Calculated properties

crystal  symmetry  functional  result  experimental value
KNaS  Pnma  r2SCAN  lattice constant a 7.784 angstrom; b-axis length 4.631 angstrom; c-axis lattice parameter 8.298 angstrom  a = 7.815, b = 4.597, c = 8.329 Å (X-ray diffraction, on the paper's own axes)
trigonal TaMo4CN4  P3m1  PBEsol  lattice constant a 2.876 angstrom; c-axis lattice parameter 14.10 angstrom  -
tetragonal MoCr8  I4/mmm  r2SCAN  lattice constant a 8.616 angstrom; c-axis lattice parameter 2.873 angstrom; mass density 7.971 g/cm³; mean NN distance 2.436 angstrom; closest atom–atom distance 2.397 angstrom  -
monoclinic Zr2AuAl2  C2/m  r2SCAN  lattice constant a 10.30 angstrom; b-axis length 4.203 angstrom; c-axis lattice parameter 9.910 angstrom; lattice parameter β (conventional cell) 116.7 °  -